DFT results

According to PBEsol, W3Mn (space group Cmmm) (remark: without LO-TO splitting) has a maximum zone-center phonon frequency (no LO-TO splitting) of 279 cm⁻¹.

According to r2SCAN, sodium indium gallium oxide (Na₃In₂GaO₆) (space group P3̄1m, #162) (ε_[0001] = -1%, uniaxial) (remark: without LO-TO splitting) has a maximum zone-center phonon frequency (no LO-TO splitting) of 534 cm⁻¹.

At the PBEsol level, potassium silver carbide (KAgC₂) (space group P4/mmm, #123) (ε_biax = -2.25% in the (110) plane) (remark: without LO-TO splitting) shows a maximum zone-center phonon frequency (no LO-TO splitting) of 2051 cm⁻¹. In experiments on unstrained KAgC2 (P4/mmm), the highest zone-centre phonon is 1963 cm⁻¹ (Raman).

According to PBE0, Cs₂Ga₂As₂O (space group C2/m, #12) (+2.25% shear, axes [100] and [010]) (remark: without LO-TO splitting) has a maximum zone-center phonon frequency (no LO-TO splitting) of 650 cm⁻¹.

According to r2SCAN+D3(BJ), ordered Hf₀.₅Ti₀.₅O₃ (space group Pm, #6) (remark: without LO-TO splitting) has a maximum zone-center phonon frequency (no LO-TO splitting) of 998 cm⁻¹.

According to r2SCAN, CuSbSn (space group F4̄3m, #216) (remark: without LO-TO splitting) has a maximum zone-center phonon frequency (no LO-TO splitting) of 103 cm⁻¹.

At the PBEsol level, magnesium lead oxide (MgPb₃O₄) (space group P4̄3m, #215) (remark: without LO-TO splitting) shows a maximum zone-center phonon frequency (no LO-TO splitting) of 440 cm⁻¹.

According to PET-OMat-S (machine-learned potential), MgZnS2 (space group I-42d) (+3% uniaxial strain along [110]) (remark: without LO-TO splitting) has a maximum zone-center phonon frequency (no LO-TO splitting) of 329 cm⁻¹.

According to vdW-DF-cx, LiYPtSi (space group F-43m) (remark: without LO-TO splitting) has a maximum zone-center phonon frequency (no LO-TO splitting) of 373 cm⁻¹.

According to r2SCAN, Co₃NiFe₄ intermetallic (space group Im3̄m, #229) (remark: without LO-TO splitting) has a maximum zone-center phonon frequency (no LO-TO splitting) of 310 cm⁻¹.

According to PBEsol+D3, BSi2P (space group I-42d) (at 4 GPa) (remark: without LO-TO splitting) has a maximum zone-center phonon frequency (no LO-TO splitting) of 810 cm⁻¹.

At the MACE-MPA-0 (machine-learned potential) level, TaPt2 (space group Cmcm) (remark: without LO-TO splitting) shows a maximum zone-center phonon frequency (no LO-TO splitting) of 167 cm⁻¹.

At the PET-OMat-S (machine-learned potential) level, CaZn3Ge (space group P4mm) (remark: without LO-TO splitting) shows a maximum zone-center phonon frequency (no LO-TO splitting) of 216 cm⁻¹.

At the r2SCAN+D3(BJ) level, BiInO2S (space group P4mm) (remark: without LO-TO splitting) shows a maximum zone-center phonon frequency (no LO-TO splitting) of 541 cm⁻¹.

According to r2SCAN, aluminum oxide (Al₂O₃) (space group P6₃/mmc, #194) (remark: without LO-TO splitting) has a maximum zone-center phonon frequency (no LO-TO splitting) of 870 cm⁻¹. In experiments on Al2O3 (corundum, R-3c), the highest zone-centre phonon is 751 cm⁻¹ (ceramic, Raman backscattering).

According to BEEF-vdW, MgCd₂HgSSe₃ (space group Pm, #6) (remark: without LO-TO splitting) has a maximum zone-center phonon frequency (no LO-TO splitting) of 298 cm⁻¹.

At the r2SCAN level, Nb₃W₅ intermetallic (space group Im3̄m, #229) (same cell size and shape as V₃W₅) (remark: without LO-TO splitting) shows a maximum zone-center phonon frequency (no LO-TO splitting) of 319 cm⁻¹.

At the MACE-MPA-0+D3(BJ) (machine-learned potential) level, ordered AlSe₀.₂₅S₀.₇₅ (space group Cm, #8) (same cell size and shape as Ga₄SeS₃) (remark: without LO-TO splitting) shows a maximum zone-center phonon frequency (no LO-TO splitting) of 415 cm⁻¹.

According to PET-OMAD-S (machine-learned potential), Al₂S₂Se (space group Imm2, #44) (remark: without LO-TO splitting) has a maximum zone-center phonon frequency (no LO-TO splitting) of 435 cm⁻¹.

According to PET-OMAD-S (machine-learned potential), cadmium mercury zinc sulfide (Cd₂Hg₂ZnS₅) (space group R3m, #160) (ε_biax = -0.75% in the (0001) plane) (remark: without LO-TO splitting) has a maximum zone-center phonon frequency (no LO-TO splitting) of 324 cm⁻¹.

At the PET-OMAD-S (machine-learned potential) level, Nb₄VCrC₂N₄ (space group Cm, #8) (ε_biax = +3% in the (100) plane) (remark: without LO-TO splitting) shows a maximum zone-center phonon frequency (no LO-TO splitting) of 609 cm⁻¹.

At the HISS level, VNb₂ intermetallic (space group I4/mmm, #139) (remark: without LO-TO splitting) shows a maximum zone-center phonon frequency (no LO-TO splitting) of 217 cm⁻¹.

According to LDA, CdHg₂SeTe₂ (space group I4̄m2, #119) (remark: without LO-TO splitting) has a maximum zone-center phonon frequency (no LO-TO splitting) of 165 cm⁻¹.

According to PBEsol, ordered Hf₀.₇₅Zr₀.₂₅ (space group P6̄m2, #187) (remark: without LO-TO splitting) has a maximum zone-center phonon frequency (no LO-TO splitting) of 133 cm⁻¹.